With MACE-MPA-0 (machine-learned potential), we obtain for AlB2As2P in P3m1 an elastic constant C44 of 30.25 GPa, a Poisson's ratio (Voigt–Reuss–Hill average) of 0.339, a Vickers hardness predicted by an empirical model of 5.178 GPa, an aggregate compressional wave velocity VP of 5.906 km s⁻¹, an aggregate shear-wave velocity VS of 2.918 km s⁻¹ and a Debye characteristic temperature from elastic data of 388.9 K.
With MACE-MPA-0 (machine-learned potential), we obtain for La5O9Y in R3, #146 an elastic constant C44 of 56.61 GPa, a Poisson's ratio (Voigt–Reuss–Hill average) of 0.376, an aggregate compressional wave velocity VP of 4.854 km s⁻¹, an aggregate shear-wave velocity VS of 2.166 km s⁻¹ and a Debye characteristic temperature from elastic data of 288.1 K.
With PBE+D3(BJ), we obtain for AlGa3In2Sb6 in P3m1, #156 (remark: doubtful) an elastic constant C44 of 22.21 GPa, a Poisson's ratio (Voigt–Reuss–Hill average) of 0.306, a Vickers hardness predicted by an empirical model of 3.163 GPa, an aggregate compressional wave velocity VP of 3.768 km s⁻¹, an aggregate shear-wave velocity VS of 1.993 km s⁻¹ and a Debye characteristic temperature from elastic data of 210.3 K.
Calculations on P4Sn3 in P6_3/m, #176 with PET-MAD-S 1.6 (machine-learned potential) yield an elastic constant C44 of 16.19 GPa.
With EAM (force field), we obtain for Fe3NiPdPt in P3m1, #156 an elastic constant C44 of 55.84 GPa, a Poisson's ratio (Voigt–Reuss–Hill average) of 0.358, an aggregate compressional wave velocity VP of 4.865 km s⁻¹, an aggregate shear-wave velocity VS of 2.288 km s⁻¹ and a Debye characteristic temperature from elastic data of 333.8 K.
With PET-OMat-S (machine-learned potential), we obtain for SnC5Si2 in P3m1 an elastic constant C44 of 82.78 GPa.
Calculations on K3S3Sb in R3c, #161 with PET-OMAD-S (machine-learned potential) yield an elastic constant C44 of 10.98 GPa, a Poisson's ratio (Voigt–Reuss–Hill average) of 0.239, an aggregate compressional wave velocity VP of 3.313 km s⁻¹, an aggregate shear-wave velocity VS of 1.941 km s⁻¹ and a Debye characteristic temperature from elastic data of 208.9 K.
With PET-OMAD-S (machine-learned potential), we obtain for GePt6Si2 in P-62m, #189 an elastic constant C44 of 84.49 GPa.
With PET-MAD-S 1.6+D3(BJ) (machine-learned potential), we obtain for Al4TeSeS2 in P3m1 an elastic constant C44 of 8.16 GPa.
With PET-OMat-S (machine-learned potential), we obtain for C2SiTa in P6_3mc, #186 an elastic constant C44 of 44.15 GPa.
With MACE-MPA-0 (machine-learned potential), we obtain for AsPRu2Zr2 in P-6, #174 an elastic constant C44 of 94.48 GPa.
Calculations on Co7Mo3Nb2Ti in R3m, #160 with MACE-MPA-0 (machine-learned potential) yield an elastic constant C44 of 67.41 GPa, a Poisson's ratio (Voigt–Reuss–Hill average) of 0.320, an aggregate compressional wave velocity VP of 5.645 km s⁻¹, an aggregate shear-wave velocity VS of 2.907 km s⁻¹ and a Debye characteristic temperature from elastic data of 411.1 K.
Calculations on Co9MoTa2 in R-3m, #166 with PET-OMat-S (machine-learned potential) yield an elastic constant C44 of 104.1 GPa, a Poisson's ratio (Voigt–Reuss–Hill average) of 0.277, an aggregate compressional wave velocity VP of 5.729 km s⁻¹, an aggregate shear-wave velocity VS of 3.183 km s⁻¹ and a Debye characteristic temperature from elastic data of 463.2 K.
Calculations on CdZn3O4 in R3m with PBEsol yield an elastic constant C44 of 17.67 GPa, a Poisson's ratio (Voigt–Reuss–Hill average) of 0.401, an aggregate compressional wave velocity VP of 5.257 km s⁻¹, an aggregate shear-wave velocity VS of 2.136 km s⁻¹ and a Debye characteristic temperature from elastic data of 307.6 K.
With PBEsol, we obtain for AgCl2Cu in R3m, #160 an elastic constant C44 of -5.60 GPa.
With MACE-MPA-0 (machine-learned potential), we obtain for NOScTa in P-6m2, #187 an elastic constant C44 of 129.4 GPa.
Calculations on NbScTe2 in P-3m1, #164 with PET-OMAD-S (machine-learned potential) yield an elastic constant C44 of 104.4 GPa, a Poisson's ratio (Voigt–Reuss–Hill average) of 0.244, an aggregate compressional wave velocity VP of 4.808 km s⁻¹, an aggregate shear-wave velocity VS of 2.797 km s⁻¹ and a Debye characteristic temperature from elastic data of 328.3 K.
With MACE-MPA-0 (machine-learned potential), we obtain for CuLa2Si in P4/mmm, #123 an elastic constant C44 of 19.52 GPa and a Poisson's ratio (Voigt–Reuss–Hill average) of 0.426.
Experimentally, AlRu (Pm-3m) has a Poisson's ratio of 0.28 (polycrystal, experimental column of Table 8). With LDA, we obtain for B2 AlRu an elastic constant C44 of 140.2 GPa, a Poisson's ratio (Voigt–Reuss–Hill average) of 0.283, an aggregate compressional wave velocity VP of 6.878 km s⁻¹, an aggregate shear-wave velocity VS of 3.786 km s⁻¹ and a Debye characteristic temperature from elastic data of 535.6 K.
Experiment gives B2Mg (P6/mmm) a Poisson's ratio of 0.183 (ceramic, resonant ultrasound spectroscopy) and a Debye temperature of 1050 K (calorimetric, specific heat). With MACE-MPA-0 (machine-learned potential), we obtain for AlB2-type B2Mg in P6/mmm, #191 an elastic constant C44 of 69.98 GPa, a Poisson's ratio (Voigt–Reuss–Hill average) of 0.215, an aggregate compressional wave velocity VP of 10.76 km s⁻¹, an aggregate shear-wave velocity VS of 6.487 km s⁻¹ and a Debye characteristic temperature from elastic data of 1010 K.
When TaC (NaCl type, Fm-3m) is measured, the Debye temperature is 459 K (298 K, diffraction, X-ray Debye-Waller factors). When TaC (face centered cubic, Fm-3m) is measured, the Poisson's ratio is 0.24. With r2SCAN, we obtain for TaC in F-43m an elastic constant C44 of 97.20 GPa, a Poisson's ratio (Voigt–Reuss–Hill average) of 0.329, an aggregate compressional wave velocity VP of 5.602 km s⁻¹, an aggregate shear-wave velocity VS of 2.830 km s⁻¹ and a Debye characteristic temperature from elastic data of 392.2 K.
With PET-OMat-S (machine-learned potential), we obtain for AgMn2NiSb2 in R3m, #160 an elastic constant C44 of 28.70 GPa, a Poisson's ratio (Voigt–Reuss–Hill average) of 0.363, an aggregate compressional wave velocity VP of 4.016 km s⁻¹, an aggregate shear-wave velocity VS of 1.865 km s⁻¹ and a Debye characteristic temperature from elastic data of 231.3 K.
With MACE-MPA-0 (machine-learned potential), we obtain for LiBiSn2O6 in P4/mmm an elastic constant C44 of 51.39 GPa, a Poisson's ratio (Voigt–Reuss–Hill average) of 0.305, an aggregate compressional wave velocity VP of 5.930 km s⁻¹, an aggregate shear-wave velocity VS of 3.140 km s⁻¹ and a Debye characteristic temperature from elastic data of 439.9 K.
Calculations on GeHfO4 in P-42_1m, #113 with MACE-MPA-0 (machine-learned potential) yield an elastic constant C44 of 103.4 GPa, a Poisson's ratio (Voigt–Reuss–Hill average) of 0.274, an aggregate compressional wave velocity VP of 6.388 km s⁻¹, an aggregate shear-wave velocity VS of 3.567 km s⁻¹ and a Debye characteristic temperature from elastic data of 529.7 K.
Calculations on CdMgO6Sn2 in R3, #146 with SevenNet-0 (machine-learned potential) yield an elastic constant C44 of 40.35 GPa, a Poisson's ratio (Voigt–Reuss–Hill average) of 0.330, an aggregate compressional wave velocity VP of 5.670 km s⁻¹, an aggregate shear-wave velocity VS of 2.854 km s⁻¹ and a Debye characteristic temperature from elastic data of 409.4 K.
With MACE-MPA-0 (machine-learned potential), we obtain for Ni6SnGeSi in P-6 an elastic constant C44 of 58.09 GPa, a Poisson's ratio (Voigt–Reuss–Hill average) of 0.386, an aggregate compressional wave velocity VP of 4.816 km s⁻¹, an aggregate shear-wave velocity VS of 2.078 km s⁻¹ and a Debye characteristic temperature from elastic data of 299.0 K.
With PBEsol, we obtain for Ga2AlAs2Sb in P3m1 an elastic constant C44 of 32.06 GPa, a Poisson's ratio (Voigt–Reuss–Hill average) of 0.263, a Vickers hardness predicted by an empirical model of 5.301 GPa, an aggregate compressional wave velocity VP of 4.719 km s⁻¹, an aggregate shear-wave velocity VS of 2.677 km s⁻¹ and a Debye characteristic temperature from elastic data of 304.1 K.
Calculations on SSb2SeTe in R3m, #160 with PBE+D3(BJ) yield an elastic constant C44 of 27.54 GPa and a Poisson's ratio (Voigt–Reuss–Hill average) of 0.241.
With PET-OMat-S (machine-learned potential), we obtain for CuAu-I ordered As2GaIn an elastic constant C44 of 37.93 GPa.
Calculations on NiPdSi in P6_3/mmc, #194 with PET-OMat-S (machine-learned potential) yield an elastic constant C44 of 69.39 GPa.
Calculations on PbSnO2Te in I4mm with SevenNet-l3i5 (machine-learned potential) yield an elastic constant C44 of 9.52 GPa, a Poisson's ratio (Voigt–Reuss–Hill average) of 0.335, an aggregate compressional wave velocity VP of 2.838 km s⁻¹, an aggregate shear-wave velocity VS of 1.412 km s⁻¹ and a Debye characteristic temperature from elastic data of 173.9 K.
With MACE-MPA-0 (machine-learned potential), we obtain for Co2Pt2Zr in I4/mmm, #139 an elastic constant C44 of 40.03 GPa and a Poisson's ratio (Voigt–Reuss–Hill average) of 0.400.